DFT (r2SCAN) run on VN (space group P-6m2) finished: heat of formation = -1.35 eV per atom [experiment: VN (Fm-3m): formation enthalpy -217.2 kJ/mol (298 K)]
r²SCAN+rVV10 on rescaled r²SCAN geometries run on Ta2N (space group P-31m) finished: heat of formation = -1.06 eV per atom [experiment: formation enthalpy -270.7 kJ/mol (298.15 K, combustion bomb calorimetry)]
rev-vdW-DF2 run on Pd2N (space group #58) (remark: not checked against measurements; counts from a falsely ferromagnetic state of an element; has imaginary modes) finished: heat of formation = 0.58 eV per atom
rev-vdW-DF2 run on delta-Ni2Al3 (space group #164) finished: heat of formation = -0.63 eV per atom [experiment: formation enthalpy -282.42 kJ/mol (298 K)]
optB86b-vdW on r²SCAN geometries run on ZrB2 (space group #191) finished: heat of formation = -1.05 eV per atom [experiment: formation enthalpy -322.6 kJ/mol (single crystal, 298.15 K, recommended value)]
rev-vdW-DF2 run on ZrBr4 (space group #13) (remark: not checked against measurements; has imaginary modes) finished: heat of formation (from solid Zr and Br₂ gas) = -1.66 eV per atom
RPBE//rev-vdW-DF2 run on Sc4C3 (space group #220) (remark: not checked against measurements) finished: heat of formation = -0.47 eV per atom
rev-vdW-DF2 run on PdF3 (space group R-3c) (remark: not checked against measurements; counts from a falsely ferromagnetic state of an element; open d shells are described poorly without a U) finished: heat of formation = -1.31 eV per atom [experiment: PdF3 (R-3): formation enthalpy -482 kJ/mol]
optB88-vdW//rev-vdW-DF2 run on Pt3Al (space group #127) finished: heat of formation = -0.70 eV per atom [experiment: formation enthalpy -0.7255 eV/atom (quoted from the de Boer 1988 and Pretorius 1991 compilations)]
RPBE//rev-vdW-DF2 run on Pt2B (space group P63/mmc) (remark: not checked against measurements) finished: heat of formation = -0.19 eV per atom
r²SCAN+rVV10//rev-vdW-DF2 run on Hf7P4 (space group #12) (remark: not checked against measurements) finished: heat of formation (from solid Hf and black phosphorus) = -1.19 eV per atom
r²SCAN+rVV10//rev-vdW-DF2 run on D023 ZrAl3 (space group I4/mmm) finished: heat of formation = -0.54 eV per atom [experiment: formation enthalpy -196 kJ/mol (Knudsen effusion)]
RPBE//rev-vdW-DF2 run on β-Nb2N (space group #162) (remark: not checked against measurements) finished: heat of formation = -0.81 eV per atom [experiment: formation enthalpy -255.6 kJ/mol (298.15 K, combustion bomb calorimetry)]
rev-vdW-DF2 run on hexagonal VB2 (remark: not checked against measurements) finished: heat of formation = -0.75 eV per atom [experiment: formation enthalpy -0.704 eV/atom (298 K)]
RPBE//rev-vdW-DF2 run on MnP-type CoP (remark: not checked against measurements) finished: heat of formation (from solid Co and black phosphorus) = -0.55 eV per atom
RPBE on r²SCAN geometries run on TiC (space group #225) finished: heat of formation (against diamond) = -0.88 eV per atom
optB86b-vdW on r²SCAN geometries run on Ti2CN (space group #141), chemically ordered alloy finished: heat of formation (against diamond) = -1.49 eV per atom
optB88-vdW//rev-vdW-DF2 run on epsilon-ZrH2 (space group #139) (remark: not checked against measurements) finished: heat of formation = -0.61 eV per atom [experiment: formation enthalpy -169 kJ/mol, or -0.5839 eV/atom (single crystal, 298 K)]
RPBE//rev-vdW-DF2 run on skutterudite IrP3 (space group Im-3) (remark: not checked against measurements) finished: heat of formation (from solid Ir and black phosphorus) = -0.67 eV per atom
optB88-vdW//rev-vdW-DF2 run on Nb3Si2 (space group #127) finished: heat of formation = -0.56 eV per atom
r²SCAN+rVV10//rev-vdW-DF2 in VASP run on C40 NbSi2 finished: heat of formation = -0.56 eV per atom [experiment: formation enthalpy -161.1 kJ/mol (powder, 298 K, direct synthesis calorimetry)]
rev-vdW-DF2 run on cubic ZrC (remark: not checked against measurements) finished: heat of formation = -0.95 eV per atom [experiment: formation enthalpy -47 kcal/mol (single crystal, 298.15 K)]
r²SCAN+rVV10//rev-vdW-DF2 run on alpha-quartz SiO2 (space group P3221) (remark: not checked against measurements) finished: heat of formation = -3.05 eV per atom [experiment: formation enthalpy -910.7 kJ/mol (low quartz (α), 298 K)]
rev-vdW-DF2 run on NbO (space group #221) (remark: not checked against measurements; has imaginary modes) finished: heat of formation = -2.16 eV per atom [experiment: formation enthalpy -405.8 kJ/mol (298 K)]
r²SCAN+rVV10//rev-vdW-DF2 run on Nb2B3 (space group #63) (remark: not checked against measurements) finished: heat of formation = -0.83 eV per atom
RPBE//rev-vdW-DF2 run on γ-Cu9Al4 finished: heat of formation = -0.21 eV per atom [experiment: formation enthalpy -294 kJ/mol (298 K)]
r²SCAN+rVV10 on rescaled r²SCAN geometries run on V2N (space group #162) finished: heat of formation = -1.13 eV per atom [experiment: formation enthalpy -264.5 kJ/mol (298 K)]
RPBE on r²SCAN geometries run on CoSi2 (space group #225) finished: heat of formation = -0.41 eV per atom [experiment: formation enthalpy -102.9 kJ/mol]
optB88-vdW//rev-vdW-DF2 run on Rh5Si3 (space group Pbam) finished: heat of formation = -0.66 eV per atom
optB88-vdW//rev-vdW-DF2 run on NbP2 (space group #12) (remark: not checked against measurements) finished: heat of formation (from solid Nb and black phosphorus) = -0.71 eV per atom
optB88-vdW//rev-vdW-DF2 run on AlB2-type TiB2 (space group P6/mmm) (remark: not checked against measurements) finished: heat of formation = -1.06 eV per atom [experiment: formation enthalpy -293.3 kJ/mol]
rev-vdW-DF2 run on cubic RuO4 (remark: not checked against measurements) finished: heat of formation = -0.75 eV per atom [experiment: RuO4 (phase not stated): formation enthalpy -239.3 kJ/mol, or -0.496 eV/atom]